First-principles data

[r2SCAN50] rhombohedral AuCrS2 in R-3m, rhombohedral, (10-10)-plane biaxial strain: +1%: volume = 20 Å³ per atom; vs experimental value: unstrained AuCrS2 (R3m): volume = 18.78 Å³/atom (diffraction)
[rVV10] trigonal Hf3S3SeTe2 in P31m, trigonal, +1.12% shear, axes [11-20] and [0001]: energy relative to the unstrained cell = 0.096 meV/atom, shear stress = 0.103 GPa
[GGA-PBEsol] tetragonal Sc3CoIn2 in P4/mmm, tetragonal: elastic constant C13 = 78.46 GPa, elastic constant C33 = 102.8 GPa, elastic constant C44 = 61.45 GPa, largest spin moment on one atom = 0.837 μB, Poisson's ratio (Hill average) = 0.300, longitudinal speed of sound in a polycrystal = 4.776 km/s
[LDA] PtSeTe in P3m1: density of states within about 0.2 eV of the Fermi level = 0.350 states/eV per atom, mean Fermi velocity = 4.869 10⁵ m/s
[GGA-PBEsol] tetragonal Ba3GeSe5 in I4/mcm, tetragonal: hole mass (harmonic mean over directions) = 0.527 m_e, shear modulus (Hill average) = 20.98 GPa, Young's modulus (Hill average) = 52.88 GPa, elastic constant C11 = 53.29 GPa, elastic constant C12 = 22.43 GPa
[WC] trigonal CsIn5Bi2 in P3m1, trigonal: calculated band gap = 0.0 eV
[HSE] hexagonal LiAgSe in P63/mmc, hexagonal: calculated smallest direct gap = 0.727 eV
[r²SCAN] trigonal CsLiZnF6 in P312, trigonal, +3% shear, axes [11-20] and [1-100]: mean distance to the nearest neighbour = 2.007 Å, longest distance from Zn to its first shell of neighbours = 1.900 Å
[GGA-PBEsol] monoclinic Sr3Ca5As4 in C2, monoclinic: shear modulus (Hill average) = 26.16 GPa, Young's modulus (Hill average) = 63.50 GPa, highest zone-centre vibration of the computed cell = 218.8 cm⁻¹, energy of mixing from Sr2As and Ca2As in the I4/mmm structure = 37.65 meV/atom, Poisson's ratio (Hill average) = 0.214, longitudinal speed of sound in a polycrystal = 4.393 km/s
[r²SCAN] monoclinic YScGa2N4 in C2/m, monoclinic, in the unit cell of YScIn2N4 (remark: without LO-TO splitting): highest zone-center phonon = 579 cm⁻¹
[WC] rhombohedral Sc3C2 in R-3m, rhombohedral: density of states within about 0.2 eV of the Fermi level = 0.350 states/eV per atom
[r²SCAN] TiRhCo2 in P4/mmm: volume = 12 Å³ per atom